Computed values

AgO (P42/mmc)
functional: LDA
density of states within about 0.2 eV of the Fermi energy: 0.427 states/eV per atom
Fermi velocity averaged over the Fermi surface: 3.724 10⁵ m/s

Ce2Li3Ag (R-3m)
functional: WC
density of states within about 0.2 eV of the Fermi energy: 2.440 states/eV per atom
spin polarization ratio near the Fermi energy: 43.60 %
largest on-site spin moment: 0.846 μ_B

NbZrCN (#123), +1% biaxial strain in the (001) plane
functional: LDA (VWN)
density of states within about 0.2 eV of the Fermi energy: 0.368 states/eV per atom
Fermi velocity averaged over the Fermi surface: 7.715 10⁵ m/s

intermetallic PdPt (#123), on the lattice of NiPt
functional: PBE
density of states within about 0.2 eV of the Fermi energy: 1.431 states/eV per atom
Fermi velocity averaged over the Fermi surface: 4.091 10⁵ m/s

intermetallic TaNb$_{2}$WRu$_{2}$ (#99), +1.5% biaxial strain in the (110) plane, other dimensions held
functional: r2SCAN
density of states within about 0.2 eV of the Fermi energy: 0.854 states/eV per atom
ΔE vs. the undeformed cell: 11.84 meV per atom
average in-plane stress (tensile positive): 7.877 GPa

intermetallic CoCu$_{3}$ (#65), +2% uniaxial strain along [100]
functional: PBEsol
density of states within about 0.2 eV of the Fermi energy: 0.690 states/eV per atom
Fermi velocity averaged over the Fermi surface: 3.367 10⁵ m/s
spin polarization ratio near the Fermi energy: -50.65 %
largest on-site spin moment: 1.353 μ_B
ΔE vs. the undeformed cell: 2.095 meV per atom
uniaxial stress (+ tensile, − compressive): 3.340 GPa

NbTaAsP (#44), -0.75% biaxial strain in the (001) plane
functional: PBE
remark: doubtful: the average over energy may be far from the value at the Fermi level itself, and can even change the other way
density of states within about 0.2 eV of the Fermi energy: 0.167 states/eV per atom

CdCu$_{3}$O$_{4}$ (cadmium copper oxide) (#156)
functional: PBEsol
density of states within about 0.2 eV of the Fermi energy: 0.997 states/eV per atom

L10 PdFe (P4/mmm)
functional: PBE
density of states within about 0.2 eV of the Fermi energy: 0.619 states/eV per atom
Fermi velocity averaged over the Fermi surface: 4.997 10⁵ m/s
spin polarization ratio near the Fermi energy: -57.75 %
largest on-site spin moment: 2.865 μ_B
measured: ordered moment = 3.01 μB (for Fe, extrapolated from room temperature to 0 K, by neutron diffraction)

Sc$_{3}$NbN$_{4}$ (scandium niobium nitride) (#221)
functional: PBEsol
density of states within about 0.2 eV of the Fermi energy: 0.204 states/eV per atom
G$_{VRH}$: 184.3 GPa
isotropic Young's modulus in the Voigt–Reuss–Hill (VRH) scheme: 443.2 GPa
elastic stiffness coefficient c$_{11}$: 526.4 GPa
elastic stiffness coefficient c$_{12}$: 109.2 GPa
elastic stiffness coefficient c$_{44}$: 169.6 GPa

Au (gold)
functional: PBE
density of states within about 0.2 eV of the Fermi energy: 0.293 states/eV per atom
Fermi velocity averaged over the Fermi surface: 13.28 10⁵ m/s

W2GeSi3 (Amm2), +3% biaxial strain in the (100) plane, other dimensions held
functional: PBEsol
density of states within about 0.2 eV of the Fermi energy: 0.163 states/eV per atom
ΔE vs. the undeformed cell: 39.80 meV per atom
average in-plane stress (tensile positive): 14.72 GPa

Ni$_{6}$BSi$_{2}$ (#189), +0.8% biaxial strain in the (10-10) plane
functional: LDA
density of states within about 0.2 eV of the Fermi energy: 0.433 states/eV per atom
ΔE vs. the undeformed cell: 1.253 meV per atom
average in-plane stress (tensile positive): 2.468 GPa

intermetallic MnCo$_{2}$Pt (#25)
functional: LDA
density of states within about 0.2 eV of the Fermi energy: 1.560 states/eV per atom
Fermi velocity averaged over the Fermi surface: 1.845 10⁵ m/s
spin polarization ratio near the Fermi energy: 11.20 %
largest on-site spin moment: 2.858 μ_B

Li3In2 (R-3m)
functional: SCAN
density of states within about 0.2 eV of the Fermi energy: 0.201 states/eV per atom

Sc2TaNbSe6 (R3), +3% biaxial strain in the (0001) plane
functional: r2SCAN
density of states within about 0.2 eV of the Fermi energy: 0.533 states/eV per atom

TiMoSe$_{4}$ (titanium molybdenum selenide) (#187), +0.75% uniaxial strain along [0001]
functional: r2SCAN
density of states within about 0.2 eV of the Fermi energy: 0.157 states/eV per atom

TaMoSe$_{4}$ (tantalum molybdenum selenide) (#8)
functional: r2SCAN+rVV10
density of states within about 0.2 eV of the Fermi energy: 0.495 states/eV per atom

intermetallic Au$_{3}$Ag$_{3}$Sn$_{2}$ (#99), at 10 GPa
functional: PBE
density of states within about 0.2 eV of the Fermi energy: 0.278 states/eV per atom

B2 CoAl (Pm-3m)
functional: LDA
density of states within about 0.2 eV of the Fermi energy: 0.447 states/eV per atom

BAlSb$_{2}$ (#160), +1% biaxial strain in the (0001) plane
functional: r2SCAN
remark: doubtful: the average over energy may be far from the value at the Fermi level itself, and can even change the other way
density of states within about 0.2 eV of the Fermi energy: 0.017 states/eV per atom

B2 PtAl (Pm-3m), +1.5% biaxial strain in the (001) plane
functional: LDA
density of states within about 0.2 eV of the Fermi energy: 0.343 states/eV per atom
ΔE vs. the undeformed cell: 1.304 meV per atom
average in-plane stress (tensile positive): 0.155 GPa

mitrofanovite Pt$_{3}$Te$_{4}$, +0.8% biaxial strain in the (0001) plane
functional: LAK
density of states within about 0.2 eV of the Fermi energy: 0.306 states/eV per atom

intermetallic Fe$_{4}$PtNi$_{5}$ (#10), -4.5% biaxial strain in the (100) plane, other dimensions held
functional: PBEsol
density of states within about 0.2 eV of the Fermi energy: 0.860 states/eV per atom
spin polarization ratio near the Fermi energy: -36.85 %
largest on-site spin moment: 2.502 μ_B
ΔE vs. the undeformed cell: 89.15 meV per atom
average in-plane stress (tensile positive): -31.13 GPa